| Formula | Space group | System | Functional | Result | expt. |
|---|---|---|---|---|---|
| Ga4NAs2Sb | I-42m, No. 121 | (100) face, 5.5-Å-thick slab | DFT-PBEsol | work function 4.60 eV | - |
| lanthanum platinum telluride (La7Pt2Te2) | Imm2, No. 44 | - | DFT-HSE06 | density of states within about 0.4 eV of the Fermi level 0.794 states/eV per atom | - |
| Sr2Cu2ZnO2Se2 | I4/mmm, No. 139 | (100) face, 8.1-Å-thick slab | r²SCAN+D3(BJ)-ATM | electron affinity 3.14 eV | - |
| PbCrO4 | I41/a | - | DFT-HSE06 | volume 14.2 Å³ per atom | PbCrO4 (P21/c): volume 14.67 Å³/atom (diffraction) |